First-principles data

orthorhombic K2PdO2 (Cmc2_1, orthorhombic) was studied in r²SCAN+D3(BJ)-ATM, where its atomic volume equals 16.3 A^3/atom.
rhombohedral MgCu2Se2 (R-3m, rhombohedral) was studied in hybrid DFT (HSE06), where its atomic volume equals 18.2 A^3/atom.
Within BEEF-vdW, zinc-blende InSb (F-43m) is found to have an atomic volume of 37.4 A^3/atom. In the lab, InSb (F-43m) shows a volume of 34.12 Å³/atom (diffraction).
monoclinic In2AlGaN3Sb (Pm, monoclinic) was studied in DFT-LDA, where its atomic volume equals 16.4 A^3/atom.
Within DFT (r2SCAN), orthorhombic ordered Cd0.5Zn0.5Se0.5Te0.5 (I2_12_12_1, orthorhombic) (pressure: 8 GPa) is found to have an atomic volume of 25.3 A^3/atom.
Within DFT (PBEsol), Sc2SeTe (C2/m) is found to have an atomic volume of 22.0 A^3/atom.
monoclinic ordered SnS0.25Te0.75 (C2/m, monoclinic) was studied in DFT (PBEsol), where its atomic volume equals 29.0 A^3/atom.
hexagonal YHBrI (P6_3mc, hexagonal) (pressure: 2 GPa) was studied in HSE06+D3, where its atomic volume equals 22.8 A^3/atom.
Within DFT (PBEsol), tetragonal InNiCu2Sn8 (I4/mmm, tetragonal) is found to have an atomic volume of 23.2 A^3/atom.
tetragonal Ni2CuAl (I4/mmm, tetragonal) (ε_biax = -0.5% in the (001) plane) was studied in rev-vdW-DF2, where its atomic volume equals 11.4 A^3/atom.
Within PET-MAD-S 1.6 (machine-learned potential), tetragonal Ca2CuInS4 (I-42m, tetragonal) is found to have an atomic volume of 25.8 A^3/atom.
Within DFT (PBEsol), cubic Be5Pd (F-43m, cubic) is found to have an atomic volume of 8.8 A^3/atom.
tetragonal HgAlInSe4 (I-4, tetragonal) was studied in DFT-LDA, where its atomic volume equals 26.0 A^3/atom.
tetragonal Ag2AuIn (P4/mmm, tetragonal) was studied in hybrid DFT (HSE06), where its atomic volume equals 18.5 A^3/atom.
cubic Sc2RuIr (Fm-3m, cubic) was studied in PET-OMAD-S (machine-learned potential), where its atomic volume equals 16.0 A^3/atom.
Within DFT (PBEsol), monoclinic ordered Zn2SnTe0.5Se2.5 (C2/m, monoclinic) is found to have an atomic volume of 21.5 A^3/atom.
Within DFT (r2SCAN), monoclinic PbSi2 (P2/m, monoclinic) is found to have an atomic volume of 26.0 A^3/atom.
Within HISS, tetragonal Ga4P2BiSb (P-4m2, tetragonal) is found to have an atomic volume of 24.5 A^3/atom.
orthorhombic AlBP2 (Pmn2_1, orthorhombic) was studied in r²SCAN+D3(BJ)+SOC, where its atomic volume equals 15.6 A^3/atom.
Within hybrid DFT (HSE06), orthorhombic CuBiZrS4 (Imma, orthorhombic) (pressure: 2 GPa) is found to have an atomic volume of 21.9 A^3/atom.
Within SCAN, hexagonal NaTlSe2 (P-6m2, hexagonal) is found to have an atomic volume of 28.9 A^3/atom.
Within r²SCAN+rVV10, cubic MgHfNi2 (Fm-3m, cubic) is found to have an atomic volume of 14.5 A^3/atom.
Within DFT-LDA, NbPtGe (P63mc) is found to have an atomic volume of 15.6 A^3/atom.
orthorhombic As2Te5 (Fdd2, orthorhombic) was studied in DFT-LDA, where its atomic volume equals 35.9 A^3/atom.
Within hybrid DFT (HSE06), Y2Fe2CSi2 (C2/m) is found to have an atomic volume of 15.0 A^3/atom.
orthorhombic ordered CdS0.25Se0.5Te0.25 (Cmmm, orthorhombic) was studied in hybrid DFT (HSE06), where its atomic volume equals 23.5 A^3/atom.
monoclinic Ga3N2Sb (Cm, monoclinic) was studied in DFT (r2SCAN), where its atomic volume equals 16.3 A^3/atom.
Within MACE-MPA-0 (machine-learned potential), rhombohedral BeZn4S3Se2 (R3m, rhombohedral) is found to have an atomic volume of 20.5 A^3/atom.
Within rev-vdW-DF2, rhombohedral SiP (R-3m, rhombohedral) is found to have an atomic volume of 20.4 A^3/atom. Experiment gives SiP (Cmc21) a volume of 20.64 Å³/atom (293 K, diffraction).
Within DFT (PBEsol), orthorhombic ZnNiO2 (Pmmm, orthorhombic) is found to have an atomic volume of 9.2 A^3/atom.
tetragonal InSn (P4/mmm, tetragonal) was studied in DFT-LDA, where its atomic volume equals 25.1 A^3/atom.
tetragonal RuRh2Pt (I-4m2, tetragonal) was studied in hybrid DFT (HSE06), where its atomic volume equals 13.8 A^3/atom.